With SevenNet-0 (machine-learned potential), we obtain for Ga4Al3PAs6 (R3m, No. 160) a C44 of 27.38 GPa, a Poisson's ratio (Voigt–Reuss–Hill average) of 0.299, a Vickers hardness (empirical model) of 4.593 GPa, a longitudinal sound speed in the polycrystalline material of 4.972 km s⁻¹, a polycrystalline shear wave velocity of 2.661 km s⁻¹ and an elastic Debye temperature θD of 310.2 K.
Calculations on the Ni-Au-Sn compound Ni2AuSn4 (R-3m, No. 166) with PET-OMat-S (machine-learned potential) yield an atomic volume of 20.3 A^3/atom.
With LDA+SOC, we obtain for the Nb-W-Co compound NbW2Co4 (I4mm, No. 107) a magnetization M of 0.54 μB/atom.
Calculations on TiRu5CoAl5 (I-4m2) with PBEsol (remark: without LO-TO splitting) yield a maximum zone-center phonon frequency (no LO-TO splitting) of 368 1/cm.
Calculations on CaGe4O9 (C2) (+0.5% biaxial strain in the (010) plane) with evGW0@r2SCAN yield a computed lowest direct band-gap energy E_dir of 6.006 eV.
Calculations on the Mg-Cd-Sc-In compound MgCd2Sc6In3 (C2/m, No. 12) with HSE06 yield a density of states within about 0.4 eV of the Fermi energy of 0.562 states/eV per atom.
Calculations on strontium palladium manganese germanide (SrPdMnGe2) (I-4m2, No. 119) with MACE-MPA-0 (machine-learned potential) yield a formation enthalpy of -0.53 eV atom⁻¹.
With BEEF-vdW, we obtain for Ga6AlAs6Sb (R3m, No. 160) a computed energy gap of 0.00 eV.
Calculations on strontium lanthanum manganese oxide (Sr2LaMn2O7) (I4mm, No. 107) (spin polarisation off) with PBEsol yield a density of states within about 0.4 eV of the Fermi energy of 0.816 states/eV per atom and an E − EFM (FM-initialized reference) of 919.7 meV per Mn atom.
With PBEsol, we obtain for tantalum chromium indium boride (TaCr2InB4) (Pmmm, No. 47) a computed energy gap of 0.00 eV.
Calculations on Ca5N2SeS (Cm) with r²SCAN yield a formation enthalpy of -1.53 eV atom⁻¹.
With PBEsol, we obtain for aluminum gallium magnesium oxide (AlGaMgO4) (R3m, No. 160) (remark: without LO-TO splitting) a maximum zone-center phonon frequency (no LO-TO splitting) of 706 1/cm.
Calculations on VTaCS2 (P3m1) with HSE06+D3(BJ) yield a formation enthalpy of -1.00 eV atom⁻¹.
With PBEsol, we obtain for ZrGa2-type TiAl2 (applied [001]–[010] shear of +6.75%) a reflectance R at λ = 589 nm of 55.96 %, an index of refraction n for 589 nm light of 3.123, an optical extinction coefficient at a wavelength of 589 nm of 3.372, an index of refraction n for 193 nm light of 1.192 and an optical extinction coefficient at a wavelength of 193 nm of 3.119.
With LDA, we obtain for RuRhPtAl (F-43m) a density of states within about 0.2 eV of the Fermi energy of 1.428 states/eV per atom and an average electron speed at the Fermi level of 2.131 10⁵ m/s.
Calculations on CuInSnTeSe3 (P1, No. 1) (under uniaxial strain of +1.2% in the [010] direction) with PET-OMat-S (machine-learned potential) yield a strain energy of 0.353 meV per atom and an applied uniaxial stress (σ > 0 for tension) of 0.320 GPa.
Calculations on Ni6Ge2Si (P-62m, No. 189) with PET-OMat-S (machine-learned potential) yield a lowest zone-center optical phonon frequency (negative if imaginary) of 112.0 1/cm.
Calculations on the W-Mo-Pt compound WMo2Pt2 (I4mm, No. 107) with PET-OMat-S (machine-learned potential) yield a bulk modulus of 258 GPa.
Experimentally, La2Si2O7 (P-1) has a volume of 13.17 Å³/atom (diffraction). With HSE06, we obtain for La2Si2O7 (C2/m) an atomic volume of 14.7 A^3/atom.
With r²SCAN, we obtain for cesium tin bromide (CsSn2Br5) (I4/mcm, No. 140) (under uniaxial strain of -3% in the [110] direction) a strain energy of 2.796 meV per atom and an applied uniaxial stress (σ > 0 for tension) of -0.826 GPa.
Calculations on the Nb-Cu compound NbCu3 (I4/mmm, No. 139) with r²SCAN yield a formation enthalpy of 0.09 eV atom⁻¹.
With LDA, we obtain for elemental nitrogen (P42/mnm, No. 136) (under 1 GPa) an electron band mass of 1.14 m₀.
With HSE03, we obtain for Al3P2As (C2/m, No. 12) (C2/m ordering) (remark: doubtful: it includes the strain energy of another functional's geometry) an energy relative to the Immm ordering of 0.056 meV per atom.
Calculations on TaMo2Si3C6 (P3m1, No. 156) with PBEsol yield a formation enthalpy of 0.18 eV atom⁻¹.
Calculations on HfWO4 (P4/nmm) (+2% biaxial strain in the (001) plane, other dimensions held) with PET-OMat-S (machine-learned potential) yield a strain energy of 15.89 meV per atom and a mean in-plane normal stress in the tension-positive convention of 11.30 GPa.
With SevenNet-l3i5 (machine-learned potential), we obtain for neptunium (P4/nmm, No. 129) (biaxially strained by +1.2% in the (001) plane) (remark: without LO-TO splitting) a maximum zone-center phonon frequency (no LO-TO splitting) of 131 1/cm.
Calculations on ordered Lu2Si1.5Ge0.5O7 (R-3m, No. 166) with MACE-MPA-0 (machine-learned potential) yield a C44 of 139.3 GPa, a Poisson's ratio (Voigt–Reuss–Hill average) of 0.271, a longitudinal sound speed in the polycrystalline material of 6.796 km s⁻¹, a polycrystalline shear wave velocity of 3.810 km s⁻¹ and an elastic Debye temperature θD of 582.5 K.
With GW (G0W0@HSE06), we obtain for zirconium platinum sulfide (ZrPtS4) (P2/m, No. 10) (under uniaxial strain of +1% in the [001] direction) a computed energy gap of 1.85 eV.
Calculations on NbMoAl6 (P4/mmm) with optB88-vdW yield an atomic volume of 15.6 A^3/atom.
Calculations on VTaCSe2 (P3m1) with HSE06+D3(BJ) yield a computed energy gap of 0.00 eV.
With r²SCAN, we obtain for KLuTe4 (P4/nbm) an atomic volume of 33.6 A^3/atom.
With GFN1-xTB (tight binding), we obtain for Ge4Si5C3 (P3m1, No. 156) (biaxially strained by +0.8% in the (0001) plane) a computed energy gap of 0.00 eV.